* BeCd2S2Se [Imm2, #44]: vdW-DF2 average volume per atom 24.3 Å³ per atom
* zinc-blende ZnSe [F-43m, #216], pressurized to 1 GPa: GGA-PBEsol average volume per atom 22.0 Å³ per atom [measured: ZnSe (F-43m) at ambient pressure: volume = 22.55 Å³/atom (diffraction)]
* C2HfSi [Pmn2_1, #31]: BEEF-vdW average volume per atom 11.5 Å³ per atom
* BaGa2Te4 [Cccm]: PET-OMat-S (machine-learned potential) average volume per atom 36.9 Å³ per atom
* BiCaI6K [P312, #149], (0001) plane strained biaxially by -0.8%: GGA-PBEsol average volume per atom 44.8 Å³ per atom
* stannite-type AZTS, (001) plane strained biaxially by +0.5%: CAM-B3LYP average volume per atom 23.7 Å³ per atom
* Ga2N4SiZn [I-42m, #121]: PET-OMat-S (machine-learned potential) average volume per atom 11.1 Å³ per atom
* ordered Mg0.75Cd0.25O [Cmmm, #65]: revTPSS average volume per atom 10.5 Å³ per atom
* TaTe [P-6m2, #187]: HSE average volume per atom 21.0 Å³ per atom
* CNTiV [R3m, #160], pressurized to 5 GPa: SevenNet-l3i5 (machine-learned potential) average volume per atom 9.2 Å³ per atom
* magnesium fluosilicate [R-3, #148]: HSE03 average volume per atom 11.9 Å³ per atom
* AlCuGaTi [Pmmm, #47]: PET-OMAD-S (machine-learned potential) average volume per atom 14.1 Å³ per atom
* AgLaZnIn2 [I4mm]: GGA-PBEsol average volume per atom 22.8 Å³ per atom
* zinc-blende aluminium arsenide, (111) plane strained biaxially by +2%: PBEsol+D4 average volume per atom 23.1 Å³ per atom [measured: unstrained AlAs (F-43m): volume = 22.67 Å³/atom (diffraction)]
* BaSeS [Cmcm]: LDA average volume per atom 28.4 Å³ per atom
* H6Mg2Sr [P4/mmm, #123]: GGA-PBEsol average volume per atom 12.5 Å³ per atom